{"compound": "rhombohedral ZnAlAsTe", "space_group": "R3m", "method": "r2SCAN meta-GGA", "volume [A^3/atom]": 26}
{"compound": "monoclinic Sr3ZrO5", "space_group": "P21", "method": "r2SCAN meta-GGA", "volume [A^3/atom]": 16}
{"compound": "trigonal FeScGaAlN4", "space_group": "P3m1", "method": "r2SCAN meta-GGA", "volume [A^3/atom]": 11}
{"compound": "cubic CaCu4Sn", "space_group": "F-43m", "method": "r2SCAN meta-GGA", "volume [A^3/atom]": 15}
{"compound": "triclinic Al3Sn2F17", "space_group": "P-1", "method": "r2SCAN meta-GGA", "volume [A^3/atom]": 14}
{"compound": "orthorhombic AlTa3N6", "space_group": "Ibca", "method": "r2SCAN meta-GGA", "volume [A^3/atom]": 11}
{"compound": "tetragonal TiSbTe4", "space_group": "P4/mcc", "method": "r²SCAN+rVV10", "volume [A^3/atom]": 29}
{"compound": "monoclinic HfZrSn2O6", "space_group": "P21/c", "method": "r²SCAN+rVV10", "volume [A^3/atom]": 14}
{"compound": "orthorhombic hafnium(IV) oxide", "space_group": "Pnma", "experiment": "HfO2 (P21/c): volume = 11.53 Å³/atom (diffraction)", "method": "r²SCAN+rVV10", "volume [A^3/atom]": 11}
{"compound": "orthorhombic LiB2C5N", "space_group": "Imm2", "method": "r2SCAN meta-GGA", "volume [A^3/atom]": 9}
{"compound": "monoclinic KSrNi2Ti8N12", "space_group": "C2/m", "method": "r2SCAN meta-GGA", "volume [A^3/atom]": 11}
{"compound": "NaLi5Ba3Fe3Al3As8P", "space_group": "Pmmn", "method": "GGA-PBEsol", "volume [A^3/atom]": 19}
{"compound": "MoCrGe4", "space_group": "F222", "method": "GGA-PBEsol", "volume [A^3/atom]": 14}
{"compound": "tetragonal lithium gallium disulfide", "space_group": "I-42d", "experiment": "LiGaS2 (Pna21): volume = 20.01 Å³/atom (diffraction)", "method": "r²SCANh", "volume [A^3/atom]": 20}
{"compound": "hexagonal Nb4Mn3Be5", "space_group": "P-6m2", "method": "r2SCAN meta-GGA", "volume [A^3/atom]": 12}
{"compound": "cubic Cs2SbBr6", "space_group": "Fm-3m", "method": "HSEsol", "volume [A^3/atom]": 35}